VWSiC3 (P3m1) by PBEsol => volume 11 Å³/atom
MnCu2Ga (P4/mmm) by WC (remark: not the ground state) => magnetic moment 0.7 μB/atom
Ni2CoPdB4 (#6) by PET-OMat-S (machine-learned potential) (remark: without LO-TO splitting) => highest zone-center phonon 761 cm-1
Al4CuNi4Ir (#8), -1.5% biaxial strain in the (100) plane by PET-OMat-S (machine-learned potential) => volume 12 Å³/atom
CoMnGe (#107) by r2SCAN (remark: doubtful: it relaxed to a cell whose proportions differ from the given one's by over 8%) => magnetic moment 1.8 μB/atom [measured: CoMnGe (Pnma): net moment = 1.38 μB/atom]
Fe4Pt6CoNi (P4/mmm) by SevenNet-l3i5 (machine-learned potential) => volume 14 Å³/atom
chalcopyrite cadmium tin diarsenide, +1% uniaxial strain along [100] by r2SCAN => lattice constant c 11.98 Å, density 5.554 g/cm³, mean distance to the nearest neighbour 2.636 Å, shortest distance from Cd to its first shell of neighbours 2.663 Å, longest distance from Cd to its first shell of neighbours 2.663 Å, mean transverse strain -0.353 % [measured: unstrained CdSnAs2 (chalcopyrite, I-42d): a = 6.093, c = 11.936 Å (300 K), density = 5.72 g/cm³]
magnesium ditantalate (#136) by HSE06 => computed smallest direct gap 4.495 eV, hole mass (harmonic mean over directions) 1.903 m_e [measured: band gap = 4.28 eV (absorption edge in optical transmission)]
In5Zr4Zn (#123) by HSE06 => computed band gap 0.0 eV
MnTiZr6 (P-6m2) by MACE-MPA-0 (machine-learned potential) => formation energy 0.1 eV/atom
FeBaSbO6 (#149), spins alternating (10-11) planes by OFR2 => largest spin moment on one atom 2.274 μB
CuNiLa2Si4 (#38), -1.2% biaxial strain in the (001) plane by r2SCAN => lattice constant a 4.052 Å, lattice constant b 4.199 Å, lattice constant c 16.98 Å, density 5.891 g/cm³, mean distance to the nearest neighbour 2.549 Å, shortest distance from Cu to its first shell of neighbours 2.392 Å
Zn2HgCd2Te5 (#160), R3m order with 40% unlike pairs by r2SCAN => lattice constant a 4.511 Å, lattice constant c 55.46 Å, density 6.087 g/cm³, mean distance to the nearest neighbour 2.726 Å
C4H4BI3N2 (#2) by PET-MAD-S 1.6+D3(BJ) (machine-learned potential) => lowest optical phonon at the zone centre (negative if imaginary) 30.98 cm⁻¹
SnPb2S3 (#71), started as Imm2 by SevenNet-0 (machine-learned potential) => volume 26 Å³/atom
ULa6O12 (#148), +0.5% biaxial strain in the (0001) plane by HSE06 => computed band gap 3.7 eV